{"compound": "InS", "space_group": "C2/m", "method": "PBE", "D_calc [g/cm^3]": 4.01, "energy above the convex hull of competing phases [meV/atom]": 35, "cohesive energy of the solid [eV per atom]": 3.19, "lab value": "InS (Pnnm): density = 5.18 g/cm³"}
{"compound": "ordered K0.875Li0.125Si", "space_group": "Pa-3", "method": "HSE06", "calculated minimum direct energy gap [eV]": 2.35}
{"compound": "KNaMgH4", "space_group": "I4mm", "method": "HSE06", "calculated minimum direct energy gap [eV]": 4.69, "D_calc [g/cm^3]": 1.52, "energy above the convex hull of competing phases [meV/atom]": 35}
{"compound": "Rb3Co4O8", "space_group": "P-4", "method": "r²SCAN+U", "cell volume per atom [Å3/atom]": 17.4}
{"compound": "BaHgCrF4", "space_group": "Cccm", "method": "r²SCAN+U", "formation energy per atom [eV per atom]": -2.81}
{"compound": "SrMnO2", "space_group": "P2_1/m", "method": "r²SCAN+U", "maximum local moment m_max [Bohr magnetons]": 4.06, "saturation magnetic polarisation J_s [T]": 0.00, "energy of the lowest non-ferromagnetic order relative to the ferromagnetic state [meV per magnetic atom]": -64.9}
{"compound": "ScPtCu", "space_group": "Pnma", "method": "r2SCAN", "magnetic moment [μ_B/atom]": 0.00}
{"compound": "Na2NiO2", "space_group": "Immm", "method": "the learned potential PET-OMATPES, at its own relaxed structure and not DFT's", "equilibrium volume predicted by a machine-learned interatomic potential [Å3/atom]": 12.09, "formation energy ΔE_f predicted by a machine-learned interatomic potential (MLIP) for its own relaxed structure [eV per atom]": -1.414, "energy above hull after MLIP-only relaxation [meV/atom]": 6}
{"compound": "K10Pd2S7", "space_group": "P-1", "method": "r²SCAN+rVV10", "cell volume per atom [Å3/atom]": 27.8}
{"compound": "Hf2NS2", "space_group": "R-3m", "method": "r²SCAN+rVV10", "D_calc [g/cm^3]": 8.46, "energy above the convex hull of competing phases [meV/atom]": 127, "cohesive energy of the solid [eV per atom]": 6.65, "DOS at E_F [per eV per atom]": 0.21}
{"compound": "CdMnSe2", "space_group": "Pna2_1", "method": "r²SCAN+rVV10", "cell volume per atom [Å3/atom]": 26.4}
{"compound": "Y2NiAl4Ge2", "space_group": "I4/mmm", "method": "r2SCAN", "D_calc [g/cm^3]": 4.93, "energy above the convex hull of competing phases [meV/atom]": -17, "cohesive energy of the solid [eV per atom]": 4.58, "DOS at E_F [per eV per atom]": 0.33}
{"compound": "ThI2Br2", "space_group": "Imma", "method": "HSE06", "calculated minimum direct energy gap [eV]": 3.50}
{"compound": "Ca9FeO10", "space_group": "R-3m", "method": "r²SCAN+U", "D_calc [g/cm^3]": 3.59, "energy above the convex hull of competing phases [meV/atom]": 15}
{"compound": "GeO", "space_group": "P4/nmm", "method": "HSE06", "calculated minimum direct energy gap [eV]": 2.79, "D_calc [g/cm^3]": 5.16}
{"compound": "CuFeO2", "space_group": "Cc", "method": "r²SCANh", "magnetic moment [μ_B/atom]": 0.00, "lab value": "CuFeO2 (delafossite, rhombohedral, R-3m): saturation moment per atom = 1.25 μB (powder, in a saturating field, 8 K, pulsed-field magnetization)"}